Computed values

With r²SCAN, we obtain for ZnPd2Sr (R-3m) a mean density of states in a window of roughly ±0.2 eV centred on EF of 0.330 states/eV per atom, a Fermi velocity averaged over the Fermi surface of 7.341 10⁵ m/s, a direction-averaged Drude plasma frequency of 5.180 eV, an in-plane Drude plasma frequency of 5.729 eV, a bare c-axis plasma frequency ωp,c of 3.853 eV and a (ρλ)_avg over directions of 16.79 10⁻¹⁶ Ω m².

With LDA, we obtain for InGeGaTe3 (I4mm) (+1% (100) biaxial strain) (remark: doubtful: the average over energy may be far from the value at the Fermi level itself, and can even change the other way) a mean density of states in a window of roughly ±0.2 eV centred on EF of 0.349 states/eV per atom.

With r²SCAN, we obtain for Zr2VZn (P4/mmm) (on the lattice of Ti2VZn) an average nearest-neighbor distance of 2.698 Å and an average nearest-neighbor distance at the 14-coordinate Zr site of 2.887 Å.

Calculations on PtRhLu (Imma) with MACE-MPA-0 (machine-learned potential) yield a lowest q = 0 optical phonon frequency ν_opt (minus sign if imaginary) of 39.54 cm-1.

Calculations on Al2CN2O2 (P63/mmc) with r²SCAN yield an enthalpy of formation of -1.72 eV per atom.

Calculations on NaSbS2 (R3m) with MS2 yield a computed smallest valence-to-conduction band gap at the same k-point of 1.385 eV. When NaSbS2 (alloy, Fm-3m) is measured, the smallest direct gap is 2.0 eV (film, optical absorption).

With AM05, we obtain for HfTiN2S (I4mm) a lowest q = 0 optical phonon frequency ν_opt (minus sign if imaginary) of 49.74 cm-1.

With HSE, we obtain for cinnabar-type HgTe (-1% (11-20) biaxial strain) (remark: without LO-TO splitting) a highest phonon wavenumber at q = 0 (without LO–TO splitting) of 181 cm-1. When HgTe (zinc blende, F-43m) is measured, the highest zone-centre phonon is 116 cm⁻¹ (film, 1.5 K, resonant Raman scattering).

With HSE, we obtain for LaCa4B3O10 (Cm) (at a pressure of 5 GPa) a computed energy gap of 6.31 eV.

Calculations on WV7 (I4/mmm) with HSE yield an enthalpy of formation of -0.02 eV per atom.

With r²SCAN, we obtain for AgAlSiTe4 (I-4) an enthalpy of formation of -0.30 eV per atom.

Calculations on Ti6InGa (P-6m2) with GGA-PBEsol yield an enthalpy of formation of -0.25 eV per atom.

With r²SCAN, we obtain for tetragonal SiS2 (-0.8% (001) biaxial strain) a mean atomic volume of 22.1 A^3/atom. Experimentally, unstrained SiS2 (I-42d) has a volume of 21.34 Å³/atom (diffraction).

Calculations on GaNbO4 (C2/m) with HSE yield a computed energy gap of 5.12 eV.

With MACE-MPA-0 (machine-learned potential), we obtain for CuAgO2 (Pmna) a mean atomic volume of 12.9 A^3/atom. When CuAgO2 (R-3m) is measured, the volume is 12.39 Å³/atom (diffraction).

Calculations on CdMg5Te2SSe3 (Pmm2) with HSE (remark: doubtful: the cell and its end members may not have kept one structure) yield a mixing energy relative to Mg5CdS3Se3 and Mg5CdTe3Se3 in the Pmm2 structure of 16.08 meV/atom.

With r²SCAN, we obtain for MgBiS2I (C2/m) a density ρ of 5.396 g cm⁻³, an average nearest-neighbor distance of 2.640 Å, a unit cell dimension a of 13.20 Å, a b of 4.031 Å, a lattice constant c of 9.831 Å and a conventional unit cell angle β of 92.97 °.

Calculations on AuRbCs3I2Cl (Pm) with mBJ yield a computed energy gap of 3.99 eV.

With GGA-PBEsol, we obtain for MnSbO2I (P21/m) (remark: not the ground state; without LO-TO splitting) a highest phonon wavenumber at q = 0 (without LO–TO splitting) of 529 cm-1.

With GGA-PBEsol, we obtain for Al2GaScN4 (R3m) (+2.25% (0001) biaxial strain) an E(ε) − E(0) of 13.27 meV/atom and an average in-plane normal stress (+ tensile, − compressive) of 8.108 GPa.

With HSE, we obtain for NaYSSe (R3m) a unit cell dimension a of 4.046 Å, a lattice constant c of 20.42 Å, a density ρ of 3.834 g cm⁻³ and an average nearest-neighbor distance of 2.833 Å.

Calculations on SrPbP (P4/nmm) (at 4.5 GPa) with GGA-PBEsol yield a lowest q = 0 optical phonon frequency ν_opt (minus sign if imaginary) of 39.40 cm-1.

Calculations on Rh3Nb2Mg (P4/mmm) with r²SCAN yield a ρ0λ along c of 11.01 10⁻¹⁶ Ω m².

With SG4, we obtain for Mo2Ti2C3 (C2/m) (+2.25% (001) biaxial strain) a mean atomic volume of 11.4 A^3/atom.